First-principles data

r2SCAN predicts that ordered Si$_{0.5}$Ge$_{0.5}$ in Pmm2 has a transverse speed of sound in a polycrystal of 4.005 km/s and an elastic Debye temperature of 474.7 K.
optB88-vdW predicts that Zr$_{3}$Mo$_{2}$N$_{5}$ (zirconium molybdenum nitride) in R-3m ((0001) in-plane biaxial strain of -1.5%) has a density of states within about 0.2 eV of the Fermi level of 0.458 states/eV per atom.
PBEsol gives ordered In$_{0.5}$Al$_{0.5}$P$_{0.5}$Sb$_{0.5}$ in P3m1 a lattice constant a of 4.248 Å, a lattice constant c of 6.967 Å, a density of 4.492 g/cm³, a mean distance to the nearest neighbour of 2.492 Å, a shortest distance from Sb to its first shell of neighbours of 2.634 Å and a longest distance from Sb to its first shell of neighbours of 2.814 Å.
PBE0@PBE predicts that ordered In$_{0.375}$Al$_{0.625}$N in P3m1 (+3% [0001] uniaxial strain) has a calculated band gap of 1.88 eV.
PBEsol gives HfCo$_{2}$ intermetallic in Fd-3m a lowest optical phonon at the zone centre (negative if imaginary) of 109.0 cm⁻¹.
PBEsol predicts that KLaCrO$_{3}$ (potassium lanthanum chromium oxide) in C2 ((001) in-plane biaxial strain of +2.4%) has a lattice constant a of 5.394 Å, a lattice constant b of 12.40 Å, a lattice constant c of 3.625 Å, a density of 5.141 g/cm³, a mean distance to the nearest neighbour of 2.107 Å and a shortest distance from Cr to its first shell of neighbours of 1.931 Å.
PBE gives ordered PbZr$_{0.5}$Hf$_{0.5}$O$_{3}$ in P4mm ((001) in-plane biaxial strain of -0.5%) a calculated smallest direct gap of 2.728 eV.
revPBE predicts that Fe4CoNi3 in P4mm (-1.2% biaxial strain in the (100) plane) has a net magnetic moment of 1.68 μB/atom.
PBEsol predicts that LuTa$_{3}$O$_{9}$ (lutetium tantalum oxide) in P2$_{1}$/m ((100) in-plane biaxial strain of -1.5%) (remark: doubtful) has a hole mass (harmonic mean over directions) of 1.695 m_e.
rev-vdW-DF2 predicts that ordered Zr$_{0.5}$Ti$_{0.5}$Ir$_{2}$ in F-43m (remark: doubtful: it includes the strain energy of another functional's geometry) has a formation energy of -0.52 eV/atom.
PBE predicts that CrMn$_{3}$Zn$_{4}$ intermetallic in P4/mmm (remark: not the ground state) has a largest spin moment on one atom of 2.901 μB.
HSE06@PBE predicts that a two-dimensional crystal of MoW$_{2}$Se$_{6}$ (molybdenum tungsten selenide) has an electron affinity of 3.20 eV.
PBEsol gives alpha-PbO2-type GeO2 in Pbcn (remark: without LO-TO splitting) a highest zone-center phonon frequency of 784 cm-1. In the lab, GeO2 (rutile, P42/mnm) shows a highest zone-centre phonon of 870 cm⁻¹ (single crystal, nonpolarized backscattering Raman).
LDA gives BaPbHf2O6 in P4/mmm a volume of 13.8 Å³/atom.
LDA gives ordered ZrS$_{0.25}$Se$_{1.5}$Te$_{0.25}$ in P3m1 a density of states within about 0.4 eV of the Fermi level of 0.181 states/eV per atom.
PBE gives BaPbRu$_{2}$O$_{6}$ (barium lead ruthenium oxide) in I-42m a volume of 13.0 Å³/atom.
r2SCAN gives ThCu$_{2}$H$_{2}$ (thorium copper hydride) in P6/mmm a formation energy of -0.28 eV/atom.
HSEsol gives a sheet of SnGeS2 (on the lattice of SnGeSe2) (remark: doubtful) an electron affinity of 3.57 eV.
optB88-vdW predicts that Ru2Co in C2/c has a formation energy of 0.06 eV/atom.
r2SCAN+D3(BJ) predicts that MgSn5O6 in P4mm has a volume of 17.3 Å³/atom.
PET-OMat-S (machine-learned potential) predicts that FeCoSi (iron cobalt silicide) in P-3m1 has a shear modulus (Hill average) of 76.72 GPa, a Young's modulus (Hill average) of 203.6 GPa, an elastic constant C11 of 341.3 GPa, an elastic constant C12 of 156.1 GPa, an elastic constant C13 of 103.2 GPa and an elastic constant C33 of 356.9 GPa.
PBE predicts that AlSc$_{2}$N$_{3}$ (aluminum scandium nitride) in Immm (-0.5% [001] uniaxial strain) has a longest distance from Sc to its first shell of neighbours of 2.251 Å and a mean transverse strain of 0.102 %.
r2SCAN predicts that CsSrBr$_{3}$ (cesium strontium bromide) in P1 (1 GPa) has a calculated smallest direct gap of 5.064 eV.
LDA predicts that MnFeCo$_{6}$ intermetallic in P4/mmm (-2.4% [110] uniaxial strain) has a net magnetic moment of 0.54 μB/atom.